We ran rev-vdW-DF2 on Ce7Ni3 [P63mc] and found that its volume per atom is 22.9 Å³/atom.
When GdRh [Pm-3m] is calculated with LAK, the volume per atom is 22.1 Å³/atom. In experiments on it, the volume is 20.27 Å³/atom (diffraction).
We ran optB88-vdW on Ca2MgSi2O7 [P-421m] and found that its volume per atom is 12.8 Å³/atom. As measured, it has a volume of 12.93 Å³/atom (diffraction).
When β-CdTeO3 [Pnma] is calculated with HSE06+D3, the volume per atom is 14.5 Å³/atom. Measurements on it find a volume of 14.95 Å³/atom (293 K, diffraction).
We ran revPBE+D3 on CsInTe2 [C2/c] (remark: it relaxed far from the starting structure) and found that its volume per atom is 42.2 Å³/atom. In the lab, it shows a volume of 42.56 Å³/atom (293 K, diffraction).
We ran HSE06 on EuB6 [Pm-3m] and found that its volume per atom is 10.3 Å³/atom. Experiment gives it a volume of 10.51 Å³/atom (diffraction).
We ran PBE on MnNb2O6 [Pbcn] and found that its volume per atom is 11.9 Å³/atom. Experimentally, it has a volume of 11.73 Å³/atom (diffraction).
When In4Te3 [Pnnm] is calculated with BEEF-vdW, the volume per atom is 35.4 Å³/atom. When it is measured, the volume is 31.62 Å³/atom (diffraction).
When K3B6O10Br [R3m] is calculated with BEEF-vdW, the volume per atom is 13.7 Å³/atom. When it is measured, the volume is 13.08 Å³/atom (293 K, diffraction).
When NbIr [P4/mmm] is calculated with PBEsol, the volume per atom is 15.6 Å³/atom. As measured, it has a volume of 15.68 Å³/atom (diffraction).
We ran MS2 on 1T-SnSe2 [P-3m1] and found that its volume per atom is 28.2 Å³/atom. In the lab, SnSe2 (P-3m1) shows a volume of 25.73 Å³/atom (diffraction).
We ran r2SCAN0 on CrOCl [Pmmn] and found that its volume per atom is 16.4 Å³/atom.